When Zn6Se2STe3 (P31m) is calculated with r2SCAN+D4 (remark: doubtful: it includes the strain energy of another functional's geometry), the E_mix (ref. Zn2SeTe and Zn2STe, both P3m1) is -1.232 meV/atom.
We ran r2SCAN meta-GGA on the Ru-Ni-Pt-Al compound RuNiPtAl3 (C2/m) and found that its ρ_calc is 9.198 g/cc, its mean distance to the closest neighbouring atom is 2.549 angstrom, its lattice constant a is 8.206 angstrom, its cell parameter along the b axis is 6.215 angstrom, its c is 6.494 angstrom and its conventional unit cell angle β is 108.1 °.
We ran GGA-PBEsol on Ga substituting for Al in RuCuAl2 (P4/mmm) (1 in 16) and found that its ΔE_sub is 0.56 eV.
When a Ga-for-Al substitution in Mo-Ni-Cu-Al compound MoNiCuAl (Pmmm) (with 25% gallium) is calculated with PW91, the D(E) averaged from about 0.4 eV below to about 0.4 eV above EF is 0.956 states/eV per atom.
When the (010) face of mercury zinc telluride HgZn5Te6 (Cm) (film thickness 19.5 Å) is calculated with HSE06@PBE, the theoretical Eg (direct) is 1.877 eV.
We ran revPBE on the (100) surface of Zn3SSe2 (Cmc21) (5.9 Å film) and found that its E_vac − E_VBM is 5.93 eV.
We ran HSE06@PBE on the (10-10) face of silver chloride AgCl (P6_3mc) (film thickness 3.6 Å) and found that its E_vac − E_CBM is 3.35 eV. As measured, AgCl (Fm-3m) has an electron affinity of 3 eV.
We ran HSE06 hybrid DFT on the tin silicide SnSi2 (P3m1) and found that its theoretical Eg (direct) is 0.594 eV.
When Na2Se2S (Cmc2_1) is calculated with r2SCAN+rVV10, the effective mass of electrons is 0.39 m₀.
When the iron antimonide FeSb3 (Im-3) is calculated with optB88-vdW, the D(E) averaged from about 0.4 eV below to about 0.4 eV above EF is 0.756 states/eV per atom, the spin polarisation in the vicinity of the Fermi level is -63.49 % and the largest atomic spin magnetic moment is 0.932 μB.
When the Mn-Fe compound MnFe (Pm-3m) is calculated with GGA-PBEsol (remark: doubtful: the average over energy may be far from the value at the Fermi level itself, and can even change the other way), the D(E) averaged from about 0.4 eV below to about 0.4 eV above EF is 1.306 states/eV per atom.
We ran MACE-MPA-0 (machine-learned potential) on the indium copper oxide InCu3O2 (R-3m) (remark: without LO-TO splitting) and found that its ω_max(Γ) is 610 1/cm.
When the lithium oxide Li2O (Fm-3m) is calculated with PBEsol+D3 (remark: doubtful: it includes the strain energy of another functional's geometry), the formation energy per atom is -1.91 eV/atom. In experiments on it, the formation enthalpy is -598 kJ/mol (298 K, Kubaschewski thermochemical tables).
When SnRbCsI4Br2 (I-4m2) is calculated with HSE06 hybrid DFT, the theoretical bandgap is 0.99 eV.
We ran PBE0@PBE on the (100) surface of CdSn2O3 (C2/m) (4.6 Å film) and found that its theoretical Eg (direct) is 2.489 eV.
When an atomically thin sheet of 2H-SnS2 (P-3m1) (4L) is calculated with PBE+D3, the E_vac − E_CBM is 5.60 eV. When SnS2 (P-3m1) is measured, the electron affinity is 4.24 eV.
When Ge3Si5 (R3m) is calculated with GGA-PBEsol, the lattice constant a is 3.900 angstrom and the c is 38.17 angstrom.
When the (11-20) face of HgMnSeTe (P3m1) (film thickness 4.4 Å) is calculated with HSE06 hybrid DFT (remark: not the ground state), the theoretical bandgap is 1.98 eV.
We ran r2SCAN+D3(BJ) on an atomically thin sheet of 3R-WS2 (R3m) (2L) (remark: doubtful) and found that its E_vac − E_CBM is 3.96 eV.
When PtPdGeSi (P21/m) is calculated with SevenNet-0 (machine-learned potential), the polycrystalline shear modulus in the Voigt-Reuss-Hill approximation is 20.68 GPa and the VRH-averaged elastic modulus E is 58.83 GPa.
When an atomically thin sheet of MoW3S7Te (Cm) (2L) is calculated with DFT-LDA (remark: doubtful), the E_vac − E_CBM is 3.90 eV.
When the (001) face of TiGeSi (C2/c) (film thickness 4.3 Å) is calculated with WC, the D(E) averaged from about 0.2 eV below to about 0.2 eV above EF is 0.754 states/eV per atom.
We ran GGA-PBEsol on the (010) face of Ga4PAsSb2 (Cm) (film thickness 6.2 Å) (remark: doubtful: the gap is so narrow that the bands may be crossed or inverted) and found that its theoretical Eg (direct) is 0.357 eV.
When β-MgCl2 (P-3m1) is calculated with PBE+D3, the theoretical bandgap is 5.52 eV. In the lab, MgCl2 (R-3m) shows a band gap of 9.2 eV.
When Zn4SeS2Te (Amm2) is calculated with optB88-vdW, the hole effective mass (harmonic mean over directions) is 0.266 m₀ and the E_mix (ref. Zn4Se3Te and Zn4S3Te, both Amm2) is 0.576 meV/atom.
When the (11-20) surface of In3Al2P5 (R3m) (4.0 Å film) is calculated with GGA-PBEsol, the E_vac − E_VBM is 5.64 eV.
When the (010) face of SiGe (Pmm2) (5.9 Å slab, dangling bonds saturated with H) is calculated with DFT-LDA, the theoretical Eg (direct) is 1.580 eV.
When the (11-20) face of GaInAsSb (R3m) (film thickness 6.4 Å) is calculated with DFT-LDA, the mean distance to the closest neighbouring atom is 2.546 angstrom, the film thickness t from the outermost nuclear positions is 5.108 angstrom and the minimum interatomic distance is 2.453 angstrom.
We ran GGA-PBE on a (11-20) film of CdZn3S4 (about 8 Å thick (on the ordered crystal's own axes), with Te for the outermost S) and found that its E_vac − E_VBM is 5.96 eV.
When Sb substituting for Sn in SnSi2Ge3 (P3m1) (1 in 4) is calculated with GGA-PBE, the D(E) averaged from about 0.4 eV below to about 0.4 eV above EF is 0.157 states/eV per atom.
We ran DFT-LDA on AlSi2TaO8 (I-4m2) and found that its lattice constant a is 6.219 angstrom and its c is 5.932 angstrom.
We ran PBE+U on Fe2TeO6 (P4_2/mnm) (remark: not the ground state) and found that its D(E) averaged from about 0.4 eV below to about 0.4 eV above EF is 0.128 states/eV per atom, its spin polarisation in the vicinity of the Fermi level is 14.77 % and its largest atomic spin magnetic moment is 4.155 μB. In the lab, it shows an ordered moment of 4.19 μB (for Fe, 4.2 K).